Computed values

At the HSE06+BSE level, anatase-type TaNO shows a refractive index at 589 nm with excitons of 2.815.
According to PBEsol+D4, rhombohedral H3SBr (R3m, no. 160) (-3% uniaxial strain along [1-100]) has a lowest optical phonon at the zone centre (negative if imaginary) of 124.4 cm⁻¹.
According to HSE, MnBeZn2O4 (I-42m) (remark: without LO-TO splitting) has a highest zone-center phonon of 658 cm-1.
According to GGA-PBEsol, monoclinic Li5CuO4 (C2/m, no. 12) has an electron effective mass of 1.14 m_e.
At the r²SCAN level, cubic LiCu3TiSe4 (P-43m, no. 215) shows a hole mass (harmonic mean over directions) of 0.636 m_e.
According to HSE, tetragonal Ba4Zn (I4/mmm, no. 139) has a theoretical band gap of 0.00 eV.
At the GGA-PBEsol level, hexagonal CaAuSb (P63mc, no. 186) (+2.4% uniaxial strain along [1-100]) (remark: without LO-TO splitting) shows a highest zone-center phonon of 217 cm-1.
At the r²SCAN level, cubic CdS (F-43m, no. 216) (+2% uniaxial strain along [001]) shows a lowest optical phonon at the zone centre (negative if imaginary) of 224.7 cm⁻¹, a mean lattice thermal conductivity at 300 K of 15.38 W/(m K), a lattice thermal conductivity across the c axis at 300 K of 15.21 W/(m K), a lattice thermal conductivity along the c axis at 300 K of 15.72 W/(m K) and a mean lattice thermal conductivity at 300 K with a single isotope of each element of 16.21 W/(m K). In experiments on unstrained CdS (P63mc), the thermal conductivity is 0.2 W/(cm K) (300 K). In experiments on unstrained CdS (greenockite, P63mc), the thermal conductivity is 14 W/(m K) (in the basal plane). In experiments on unstrained CdS (wurtzite, P63mc), the thermal conductivity is 0.2 W/(cm K) (along c).
According to PBEsol+DMFT, cubic HfRh2Zn (Fm-3m, no. 225) (on the lattice of HfAu2Zn) has a theoretical band gap of 0.00 eV.
According to GGA-PBEsol, Zr2PdSi2 (P4/mbm) has an elastic constant C33 of 244.7 GPa, an elastic constant C44 of 126.0 GPa, a Poisson's ratio (Hill average) of 0.257, a longitudinal speed of sound in a polycrystal of 6.489 km/s, a transverse speed of sound in a polycrystal of 3.711 km/s and an elastic Debye temperature of 481.3 K.
At the rMGGAC level, trigonal MgGeN2 (P3m1, no. 156) (remark: doubtful: the run may have ended in a false, metastable or unconverged electronic or spin state) shows a theoretical band gap of 0.94 eV. In the lab, MgGeN2 (Pna21) shows a band gap of 4.28 eV (film, optical transmittance).
According to DFT-LDA, rhombohedral Co3Si2 (R-3m, no. 166) has a magnetic moment of 0.11 μB/atom.
According to r²SCAN, tetragonal NbRu2 (I4/mmm, no. 139) (on the lattice of MoRu2) has a resistivity times mean free path, ρλ (in the basal plane) of 5.917 10⁻¹⁶ Ω m² and a resistivity times mean free path, ρλ (along c) of 12.94 10⁻¹⁶ Ω m².
According to SCAN, tetragonal SrNiZnAl2 (I4mm, no. 107) has a density of states within about 0.2 eV of the Fermi level of 0.585 states/eV per atom.
At the GGA-PBEsol level, tetragonal CdHg3Se4 (I-42m, no. 121) (remark: doubtful) shows a lattice thermal conductivity across the c axis at 300 K of 0.951 W/(m K).
According to r²SCAN, MgHgZnTe3 (Cm) has a volume of 32.5 Å³/atom.
According to r²SCAN, monoclinic K2CaIBr3 (Cm, no. 8) (+2% uniaxial strain along [010]) has a theoretical smallest direct gap of 4.306 eV.
According to N12, rock-salt PbTe (+2.25% uniaxial strain along [110]) has an energy relative to the unstrained cell of 2.330 meV/atom and a uniaxial stress, positive in tension of 1.014 GPa.
At the PET-OMat-S (machine-learned potential) level, monoclinic TaNbWCu3 (Pm, no. 6) shows a lowest optical phonon at the zone centre (negative if imaginary) of 55.31 cm⁻¹.
At the r2SCAN+D3(BJ)-ATM+SOC level, rhombohedral Sr2ZnAl (R3m, no. 160) shows a density of states within about 0.2 eV of the Fermi level of 0.904 states/eV per atom and a mean Fermi velocity of 3.528 10⁵ m/s.
At the r2SCAN+rVV10 level, Na2NiZnO4 (P2/m) (+1.2% uniaxial strain along [100]) shows a density of states within about 0.2 eV of the Fermi level of 0.251 states/eV per atom, an energy relative to the unstrained cell of 0.861 meV/atom and a uniaxial stress, positive in tension of 2.406 GPa.
At the GGA-PBEsol level, tetragonal WSe4 (P4/mcc, no. 124) (remark: without LO-TO splitting) shows a highest zone-center phonon of 224 cm-1.
According to GFN1-xTB (tight binding), InGa2P3 (I-4m2) (+2.4% biaxial strain in the (001) plane, other dimensions held) (remark: without LO-TO splitting) has a highest zone-center phonon of 323 cm-1.
According to r²SCAN, Fe2GeS4 (I-42m) has a lowest optical phonon at the zone centre (negative if imaginary) of 116.2 cm⁻¹.